DFT results

SnGeO2 (Cmc21), at 2 GPa by rev-vdW-DF2 -> volume per atom 15.5 Å³ per atom
rubidium titanium fluoride (Rb3TiF7) (P4/mbm, no. 127) by DFT (PBE) -> volume per atom 18.9 Å³ per atom; vs experimental value: volume = 18.28 Å³/atom (diffraction)
Pb2ZrNbO6 (P4/mmm), +1.5% uniaxial strain along [110] by DFT (PBEsol) -> volume per atom 13.8 Å³ per atom
high-temperature cubic Ni3Sn by DFT (PBEsol) -> volume per atom 12.5 Å³ per atom; vs experimental value: volume = 13.37 Å³/atom (diffraction)